With r²SCAN, we obtain for cubic ScZrCoZn (F-43m, no. 216) a lattice constant a of 6.458 Å.
Calculations on neutral O in an interstitial position in orthorhombic MgRuAs (Pnma, no. 62) (24-atom supercell, referenced to the pure elements) with MACE-MPA-0 (machine-learned potential) yield a defect formation energy of -1.70 eV.
With r²SCAN, we obtain for B replacing Ga (site 5 of 5) in monoclinic Ga5AlAsSb5 (Pm, no. 6) (substitution level 1/20) a lattice constant a of 7.386 Å, a lattice constant b of 4.265 Å, a lattice constant c of 10.44 Å, a mean distance from the doped site to its 4 nearest neighbours of 2.310 Å and a change in volume per atom of -1.713 %.
With revTPSS, we obtain for the (110) surface of Li2SiO3 (Cmc21) (9.3 Å film) a calculated smallest direct gap of 4.578 eV.
With GGA-PBEsol, we obtain for a neutral Si-site vacancy (site 1 of 7) in rhombohedral Ge2Si7C (R3m, no. 160) (supercell size: 30 atoms) (remark: doubtful: it relaxed to a cell whose proportions differ from the given one's by over 8%) a density of states within about 0.4 eV of the Fermi level of 0.183 states/eV per atom.
Calculations on the (11-20) face of CuPt-ordered GaP0.5As0.5 (film thickness 5.9 Å) with LDA yield a calculated band gap of 0.19 eV. In experiments on bulk GaP0.5As0.5 (alloy, F-43m), the band gap is 2.05 eV.
With HSE06, we obtain for Na2TlPO4 (I-42m) a lattice constant a of 5.617 Å, a lattice constant c of 7.482 Å, a density of 4.857 g/cm³, a mean distance to the nearest neighbour of 1.905 Å and a mean distance from Na to its 4 nearest neighbours of 2.329 Å.
Calculations on a neutral Al vacancy (2-fold site) in RhAl5 (I4/mcm) (48-atom cell) with HSE06 yield a density of states within about 0.4 eV of the Fermi level of 0.293 states/eV per atom.
Calculations on the (11-20) face of rhombohedral Cr2RhN (R3m, no. 160) (film thickness 5.4 Å) with r²SCAN (remark: doubtful) yield a mean distance to the nearest neighbour of 1.979 Å, a distance between the film's outermost nuclei of 4.372 Å and a shortest distance between two atoms of 1.792 Å.
Calculations on neutral N in an interstitial position in hexagonal VNi2Ga (P6_3/mmc, no. 194) (32-atom supercell, referenced to the pure elements) with HSE06 (remark: doubtful: it includes the strain energy of another functional's geometry) yield a defect formation energy of -0.63 eV.
With PBEsol+U, we obtain for Sn replacing B in rhombohedral MnB2GeO6 (R-3, no. 148) (substitution level 1/8) (remark: doubtful: the moment doesn't fit the electron count, so bands are partly filled on this k-mesh) a net spin moment of the cell of 20.11 μB and a largest spin moment on one atom of 4.663 μB.
With HSE06, we obtain for Ga replacing Ge in tetragonal Ni5GeSi (P4/mmm, no. 123) (substitution level 1/4) a substitution energy of 0.02 eV.
With GGA-PBEsol, we obtain for orthorhombic Hf2WTiO8 (Cmm2, no. 35) a net moment of 0.17 μB/atom.
With HSE06, we obtain for a neutral S-site vacancy (site 5 of 5) in monoclinic W2Sn2S7Se (Cm, no. 8) (36-atom supercell, referenced to the pure elements) (remark: doubtful: it includes the strain energy of another functional's geometry) a defect formation energy of 1.20 eV.
Calculations on cubic MnHg3Se4 (P-43m, no. 215) with HSE06 yield a largest spin moment on one atom of 4.477 μB.
Calculations on a neutral Cl-site vacancy (5-fold site) in monoclinic FrCuCl3 (C2/c, no. 15) (30-atom supercell, referenced to the pure elements) with GGA-PBEsol yield a defect formation energy of 0.79 eV.
With r²SCAN, we obtain for monoclinic Sc6GeS5 (C2/m, no. 12) a mean distance from S to its 6 nearest neighbours of 2.635 Å.
Calculations on UAsS (P4/nmm) with r²SCAN yield a net moment of 0.86 μB/atom. Measurements on UAsS (P4/nmm) find a saturation moment per atom of 0.39 μB (4.2 K, spontaneous moment from easy-axis magnetisation).
Calculations on Rh substituting for W in wolframite-type MgWO4 (P2/c) (1 in 8) with vdW-DF-cx (remark: doubtful: it includes the strain energy of another functional's geometry) yield a substitution energy of 8.04 eV.
With HSE06, we obtain for triclinic BaVSn2F8 (P-1, no. 2) a net moment of 0.25 μB/atom.
With r²SCAN, we obtain for CuSnBi (F-43m) a shear modulus (Hill average) of 14.79 GPa, a Young's modulus (Hill average) of 41.31 GPa, an elastic constant C11 of 127.4 GPa, an elastic constant C12 of 36.36 GPa, an elastic constant C44 of 5.30 GPa and a Poisson's ratio (Hill average) of 0.397.
With GGA-PBEsol, we obtain for tetragonal TaSe4 (P4/mcc, no. 124) a density of states within about 0.4 eV of the Fermi level of 0.263 states/eV per atom.
Calculations on a two-dimensional crystal of monoclinic In2Ga2S3Se (Cm, no. 8) (2L) with LDA (remark: doubtful) yield an ionization energy of 6.21 eV.
With GGA-PBEsol, we obtain for Zn replacing In (site 4 of 4) in tetragonal Ca2LaIn9 (P4/mmm, no. 123) (substitution level 1/18) a substitution energy of 0.50 eV.